DFT results

Q: What does GGA-PBEsol give for LiNiO2 (P4/mmm) (remark: doubtful)?
A: The atomic volume is 8 Å^3/atom.

Task: estimate the MACE-MPA-0 (machine-learned potential) result for MgZn2O3 (P6_3mc).
Answer: atomic volume 12 Å^3/atom

Task: estimate the GGA-PBE result for rhombohedral double perovskite Ba2BiTaO6 (+2.4% biaxial strain in the (10-10) plane) (remark: doubtful: the cells may differ in a second way, such as a distortion that only some of them made, so their differences needn't come from the stated change).
Answer: atomic volume 16 Å^3/atom

Q: What does MACE-MPA-0 (machine-learned potential) give for Pb2SnTi3O9 (P4/mmm) (at 4 GPa)?
A: The atomic volume is 12 Å^3/atom.

Q: What does PET-MAD-S 1.6 (machine-learned potential) give for Cu2InGaO4 (P-3m1) (+1% biaxial strain in the (10-10) plane)?
A: The atomic volume is 12 Å^3/atom.

Q: What does MACE-MPA-0 (machine-learned potential) give for ordered ZnS0.5Se0.5 (P3m1)?
A: The atomic volume is 22 Å^3/atom.

Task: estimate the PET-OMat-S (machine-learned potential) result for MnFe4Pd2Ni3 (P4mm) (+1.5% uniaxial strain along [100]).
Answer: atomic volume 12 Å^3/atom

Task: estimate the PBE+U result for Cs3FeF5 (P4/mbm).
Answer: atomic volume 24 Å^3/atom

Task: estimate the PET-OMat-S (machine-learned potential) result for ordered SnS0.4Se0.4Te0.2 (Imm2) (+1.5% biaxial strain in the (010) plane).
Answer: atomic volume 29 Å^3/atom

In experiments on GaPO4 (P3121), the volume is 12.74 Å³/atom (293 K, diffraction).
Task: estimate the GGA-PBEsol result for gallium orthophosphate (I-4).
Answer: atomic volume 14 Å^3/atom

Q: What does MACE-MPA-0 (machine-learned potential) give for Sr2TiSnO6 (P4/mbm)?
A: The atomic volume is 13 Å^3/atom.

Q: What does GGA-PBEsol give for B2 titanium aluminide?
A: The atomic volume is 16 Å^3/atom.

Task: estimate the AM05 result for MgCd2Se3 (P6_3mc).
Answer: atomic volume 28 Å^3/atom

Q: What does Tersoff (force field) give for GeSi2 (Imm2)?
A: The atomic volume is 21 Å^3/atom.

Task: estimate the GGA-PBE result for Sn4SSeTe2 (Pmm2).
Answer: atomic volume 30 Å^3/atom

Task: estimate the GGA-PBE result for ThCr2Si2-type BaRu2As2 (I4/mmm).
Answer: atomic volume 22 Å^3/atom

Q: What does GGA-PBEsol give for ZnIn2Te4 (I-4) (at 6 GPa)?
A: The atomic volume is 29 Å^3/atom.

When unstrained PtPb (P63/mmc) is measured, the volume is 21.49 Å³/atom (diffraction).
Task: estimate the GGA-PBEsol result for hexagonal PtPb (-1% biaxial strain in the (10-10) plane).
Answer: atomic volume 22 Å^3/atom

Task: estimate the PET-OMat-S (machine-learned potential) result for RuFeGa2 (P4/mmm) (at 6 GPa).
Answer: atomic volume 13 Å^3/atom

Task: estimate the r2SCAN+rVV10 result for HfMoSe3Te (P3m1).
Answer: atomic volume 24 Å^3/atom

Experiment gives GaP (F-43m) a volume of 20.24 Å³/atom (diffraction).
Q: What does GGA-PBE give for wurtzite gallium(III) phosphide?
A: The atomic volume is 21 Å^3/atom.

In experiments on ZrAl3 (I4/mmm), the volume is 17.34 Å³/atom (diffraction).
Task: estimate the MACE-MPA-0 (machine-learned potential) result for L12 ZrAl3 (Pm-3m).
Answer: atomic volume 17 Å^3/atom

Measurements on CaCl2 (Pnnm) find a volume of 28.09 Å³/atom (diffraction).
Q: What does MACE-MPA-0 (machine-learned potential) give for orthorhombic calcium chloride (Pnnm) (remark: doubtful)?
A: The atomic volume is 29 Å^3/atom.

Task: estimate the PET-MAD-S 1.6+D3(BJ) (machine-learned potential) result for GaIn2PAs2 (I-4m2).
Answer: atomic volume 25 Å^3/atom